{"compound": "LaPt2B2C", "space_group": "I4/mmm", "method": "PET-OMat-S (machine-learned potential)", "atomic volume [Å3/atom]": 13.6}
{"compound": "2H-silicon carbide", "system": "(10-10) in-plane biaxial strain of +1%", "method": "Tersoff (force field)", "atomic volume [Å3/atom]": 10.3, "measured": "unstrained SiC (P63mc): volume = 10.34 Å³/atom (diffraction)"}
{"compound": "LiAg", "space_group": "No. 141", "method": "GGA-PBEsol", "atomic volume [Å3/atom]": 15.5, "measured": "LiAg (Pm-3m): volume = 15.90 Å³/atom (diffraction)"}
{"compound": "beta-SrSi2", "space_group": "I41/amd", "method": "r²SCAN", "atomic volume [Å3/atom]": 22.8, "measured": "volume = 22.63 Å³/atom (diffraction)"}
{"compound": "In4SbP3", "space_group": "No. 215", "method": "PET-OMAD-S (machine-learned potential)", "atomic volume [Å3/atom]": 27.5}
{"compound": "half-Heusler titanium nickel tin", "method": "PET-OMAD-S (machine-learned potential)", "atomic volume [Å3/atom]": 16.8, "measured": "volume = 17.47 Å³/atom (diffraction)"}
{"compound": "rocksalt sodium hydride", "method": "r²SCAN", "atomic volume [Å3/atom]": 13.8, "measured": "volume = 14.53 Å³/atom (diffraction)"}
{"compound": "delta′-niobium nitride", "space_group": "No. 194", "method": "vdW-DF", "atomic volume [Å3/atom]": 11.1, "measured": "volume = 10.55 Å³/atom (diffraction)"}
{"compound": "CrB-type calcium monosilicide", "space_group": "No. 63", "system": "at 4 GPa", "method": "GGA-PBE", "atomic volume [Å3/atom]": 22.3, "measured": "CaSi (Cmcm) at ambient pressure: volume = 24.22 Å³/atom (diffraction)"}
{"compound": "MoRu5", "space_group": "P-6m2", "method": "LDA", "atomic volume [Å3/atom]": 13.5}
{"compound": "Zn3Na", "space_group": "No. 221", "method": "GGA-PBEsol", "atomic volume [Å3/atom]": 17.0}
{"compound": "ZrHfSi2O8", "space_group": "No. 119", "method": "GGA-PBE", "atomic volume [Å3/atom]": 11.1}